We ran PBEsol+D3(BJ) on Sn substituting for Al (site 2 of 3) in Al3GaO6 (R3) (16.7% Sn) and found that its computed widest gap near the Fermi level is 2.432 eV and its computed gap between filled and empty levels is 0.000 eV. When Al3GaO6 (alloy, R-3c) is measured, the band gap is 7.88 eV (film, XPS energy-loss onset). We ran DFT (PBE) on hexagonal YMn6SnSi3Ge2 (P-6m2) and found that its volume is 15 Å³/atom. We ran DFT (r2SCAN) on a (11-20)-oriented rhombohedral RbAsF6 surface (R-3) (7.6 Å thick film) and found that its electron affinity is 3.4 eV. When the (10-10) surface of wurtzite SnC (P63mc) (9.2 Å film, hydrogen-capped) is calculated with DFT (PBEsol), the distance between the film's outermost nuclei other than H is 7.157 Å and the shortest distance between two atoms other than H is 2.157 Å. We ran DFT (PBE) on L12 Fe3Pt (Pm-3m) (remark: doubtful) and found that its mean Fermi velocity is 3.070 10⁵ m/s. When a (100)-oriented tetragonal ordered Si2.5Ge1.5C surface (I-4m2) (7.1 Å thick film) is calculated with DFT (r2SCAN), the work function is 4.7 eV. When tetragonal ordered Sc0.5Al0.5N (P4/mmm) is calculated with DFT (LDA), the volume is 10 Å³/atom. When orthorhombic ordered HfZr0.5Ti1.5CN2 (Amm2) is calculated with DFT (PBE), the volume is 11 Å³/atom.